We ran DFT-LDA on Mn3SiC in I4/mcm and found that its formation energy from the elements is -0.28 eV atom⁻¹.
We ran PBEsol+DMFT at 1200 K with a fixed double counting on Fe7Al in Im-3m (double counting: fixed, kelvin: 1200) and found that its magnetic-ion share of the DMFT DOS at the gap edge where that share is smaller (0 if gapless or if a wide band sets the gap) is 0.0 %.
When Cs3KSiS4 in P21 (NM calculation) is calculated with DFT (PBE), the volumetric mass density is 2.95 g/cm3 and the cohesion energy is 3.37 eV atom⁻¹.
We ran r2SCAN+rVV10 on LiAuI4 in P21/c and found that its volumetric mass density is 5.93 g/cm3, its signed distance to the hull of all other phases (positive above) is -16 meV per atom and its cohesion energy is 2.38 eV atom⁻¹.
We ran r2SCAN+rVV10 on NaNbN2 in R-3m and found that its magnetization M is 0.00 Bohr magnetons per atom.
We ran HSE06+D3 on aluminum fluoride oxide in P21/c and found that its formation energy from the elements is -3.37 eV atom⁻¹.
We ran hybrid DFT (HSE06) on SrMgSi in P4/nmm and found that its theoretical band-gap energy is 0.00 eV.
When MnCu3Ge2 in P-3m1 is calculated with r2SCAN+rVV10, the magnetization M is 0.00 Bohr magnetons per atom.
We ran DFT (r2SCAN) on Ba2TiVO6 in P4/mmm and found that its maximum magnetic moment on an individual atom is 0.84 μB, its μ_0M_s is 0.00 T, its abs(P(EF)) is 0.0 % and its E(lowest non-FM order) − E(FM) is -8 meV per magnetic atom.
We ran DFT (r2SCAN) on Li5CuO4 in C2/m and found that its formation energy from the elements is -1.72 eV atom⁻¹.
When YFeBr in P-3m1 (double counting: following, kelvin: 600) is calculated with PBEsol+DMFT at 600 K, paramagnetic, the PM-state E_gap (DMFT) is 0.0 eV, the mass enhancement m*/m from DFT+DMFT is 1.7, the DMFT electronic specific heat coefficient per formula unit is 13.1 mJ/(mol K²), the max. long-lived local moment mz (DMFT, PM phase) is 0.7 μB and the largest DMFT instantaneous on-site magnetic moment (z component) is 1.88 μB.
When Tl2TcCl6 in Fm-3m is calculated with r2SCAN+rVV10, the formation energy from the elements is -1.24 eV atom⁻¹.
When NaErSe2 in Fd-3m is calculated with DFT (PBE), the formation energy from the elements is -1.70 eV atom⁻¹.
We ran DFT (r2SCAN) on CsYZnSe3 in Cmcm and found that its mean atomic volume is 30.5 Å^3/atom. In the lab, CsYZnSe3 (Cmcm) shows a volume of 29.82 Å³/atom (153 K, diffraction).
When YbPtIn in Pnma is calculated with DFT (PBE), the volumetric mass density is 11.94 g/cm3, the signed distance to the hull of all other phases (positive above) is -50 meV per atom, the cohesion energy is 4.06 eV atom⁻¹ and the total DOS at the Fermi energy is 0.89 per eV per atom.
We ran r2SCAN+rVV10 on NaTaO2(OH)2 in Fdd2 and found that its K0 is 118 GPa.
We ran r2SCAN+rVV10 on cadmium(II) telluride in Pm-3n and found that its volumetric mass density is 4.60 g/cm3, its signed distance to the hull of all other phases (positive above) is 153 meV per atom and its cohesion energy is 2.28 eV atom⁻¹. Measurements on CdTe (F-43m) find a cohesive energy of 2.06 eV per atom (heats of formation). Measurements on CdTe (cubic, F-43m) find a density of 5.87 g/cm³ (300 K).
We ran hybrid DFT (HSE06) on LiBe3O3F in R-3m and found that its theoretical band-gap energy is 9.57 eV.
When VSb in Cmcm (no spin) is calculated with DFT (r2SCAN), the formation energy from the elements is 0.04 eV atom⁻¹.
When Fe2As2O7 in C2 is calculated with r2SCAN+U, the volumetric mass density is 4.61 g/cm3 and the signed distance to the hull of all other phases (positive above) is 20 meV per atom.
We ran r2SCAN+U on Be3Co2O5 in Cc and found that its mean atomic volume is 8.6 Å^3/atom.
We ran hybrid DFT (HSE06) on CaAl2O(BO3)2 in R32 and found that its theoretical band-gap energy is 6.51 eV.
When LiCoP2O7 in P1 is calculated with r2SCAN+U, the magnetization M is 0.00 Bohr magnetons per atom.
When Cs2CdIBr3 in I4mm is calculated with r2SCAN+rVV10, the formation energy from the elements is -1.58 eV atom⁻¹.